Calculated properties

PBE predicts that the (110) surface plane of MoB in No. 141 (4.4 Å film) has a work function Φ of 4.7 eV.
PBE gives a (112̄0)-oriented slab of TlPb (about 10 Å thick ({110} on the underlying cubic axes)) a work function Φ of 3.6 eV.
revPBE gives a (110)-oriented slab of Li₂GaPTe (about 10 Å thick (on the ordered crystal's own axes), with Cu for the outermost Li) a work function Φ of 4.7 eV.
PBE predicts that the (010) surface plane of TiPtNiAl₃ in No. 38 (7.8 Å film) has a work function Φ of 4.1 eV.
MS2 gives a (111)-oriented slab of Co (about 8 Å thick) a work function Φ of 4.9 eV.
LDA predicts that the (100) surface plane of ZrTa₂Ga₉ in No. 12 (13.8 Å film) has a work function Φ of 4.3 eV.
MS2 predicts that a sheet of graphite (C) in P63/mmc (1 layer) (remark: doubtful) has a work function Φ of 4.0 eV. Measurements on C (graphene, P63/mmc) find a work function of 4.5 eV (monolayer, UPS).
PBE predicts that the (112̄0) surface plane of WMo₂N₃ in No. 187 (4.3 Å film) has a work function Φ of 4.2 eV.
r²SCAN+rVV10 gives the (100) surface plane of NiSi in No. 59 (4.4 Å film) a work function Φ of 4.7 eV. In experiments on NiSi (Pnma), the work function is 4.82 eV.
PBE gives manganese incorporated on the bismuth sublattice in a sheet of BiSbSe₃ (14.3% Mn) (remark: doubtful) a work function Φ of 5.3 eV.
PBE predicts that the (110) surface of rock-salt HfC in Fm-3m (4.9 Å film) has a work function Φ of 3.7 eV. Experimentally, HfC (Fm-3m) has a work function of 3.3 eV (approximate value).
r2SCAN gives the (112̄0) surface plane of CrNiTe₂ in No. 164 (4.0 Å film) (remark: doubtful) a work function Φ of 4.9 eV.